orthorhombic Hf$_{2}$CrN$_{3}$ (space group Immm, no. 71) (under biaxial strain of +1.5% in the (001) plane) was studied in MACE-MPA-0 (machine-learned potential) (remark: without LO-TO splitting), where its maximum zone-center phonon frequency (no LO-TO splitting) equals 503 cm^-1.
Ti3Mn (space group Immm) (at 4.5 GPa) was studied in PET-OMAD-S (machine-learned potential) (remark: without LO-TO splitting), where its maximum zone-center phonon frequency (no LO-TO splitting) equals 302 cm^-1.
Within r2SCAN, orthorhombic Mg$_{5}$ZrPd$_{3}$Zn$_{3}$ (space group Imm2, no. 44) (remark: without LO-TO splitting) is found to have a maximum zone-center phonon frequency (no LO-TO splitting) of 283 cm^-1.
tetragonal BaLaN (space group P4/nmm, no. 129) was studied in r2SCAN (remark: doubtful: differences from other cells or methods may come from unequal k-meshes, smearings or other settings; without LO-TO splitting), where its maximum zone-center phonon frequency (no LO-TO splitting) equals 369 cm^-1.
Within r2SCAN, L12 VRh$_{3}$ (-1.5% strain applied along the [111] axis) (remark: without LO-TO splitting) is found to have a maximum zone-center phonon frequency (no LO-TO splitting) of 244 cm^-1.
Within MACE-MPA-0 (machine-learned potential), Sn3Ge8C (space group P3m1) (remark: without LO-TO splitting) is found to have a maximum zone-center phonon frequency (no LO-TO splitting) of 433 cm^-1.
half-Heusler ZrNiGe (space group F-43m, no. 216) (+3% (001) biaxial strain, out-of-plane dimension fixed) was studied in SG4 (remark: without LO-TO splitting), where its maximum zone-center phonon frequency (no LO-TO splitting) equals 234 cm^-1.
tetragonal LaN$_{2}$ (space group I4/mmm, no. 139) was studied in MACE-MPA-0 (machine-learned potential) (remark: without LO-TO splitting), where its maximum zone-center phonon frequency (no LO-TO splitting) equals 1201 cm^-1.
Within HSE06, hexagonal scandium oxide (Sc$_{2}$O$_{3}$) (space group P6$_{3}$/mmc, no. 194) (remark: without LO-TO splitting) is found to have a maximum zone-center phonon frequency (no LO-TO splitting) of 681 cm^-1. In experiments on Sc2O3 (Ia-3), the highest zone-centre phonon is 669 cm⁻¹ (powder, Raman).
hexagonal TaRuCo (space group P6$_{3}$/mmc, no. 194) was studied in SG4 (remark: without LO-TO splitting), where its maximum zone-center phonon frequency (no LO-TO splitting) equals 272 cm^-1.
Ga2AlP3 (space group P3m1) (on the lattice of Ga2AlAs3) was studied in MACE-MPA-0 (machine-learned potential) (remark: without LO-TO splitting), where its maximum zone-center phonon frequency (no LO-TO splitting) equals 373 cm^-1.
Within r2SCAN, Bi2O2Te (space group I4/mmm) (-0.8% biaxial strain in the (110) plane) (remark: without LO-TO splitting) is found to have a maximum zone-center phonon frequency (no LO-TO splitting) of 405 cm^-1.
monoclinic In$_{2}$Al$_{2}$PAs$_{3}$ (space group Cm, no. 8) was studied in PBEsol (remark: without LO-TO splitting), where its maximum zone-center phonon frequency (no LO-TO splitting) equals 367 cm^-1.
Within HSE06, rhombohedral InFeB$_{2}$O$_{6}$ (space group R-3, no. 148) (ε = +2% along [11-20], all other strain components zero) (remark: not the ground state; without LO-TO splitting) is found to have a maximum zone-center phonon frequency (no LO-TO splitting) of 1237 cm^-1.
cubic Cs$_{2}$RbAlCl$_{6}$ (space group Fm-3m, no. 225) was studied in PBEsol (remark: without LO-TO splitting), where its maximum zone-center phonon frequency (no LO-TO splitting) equals 348 cm^-1.
Within r2SCAN, monoclinic Sn$_{5}$S$_{2}$Te$_{3}$ (space group Cm, no. 8) (under biaxial strain of +1% in the (001) plane) (remark: without LO-TO splitting) is found to have a maximum zone-center phonon frequency (no LO-TO splitting) of 226 cm^-1.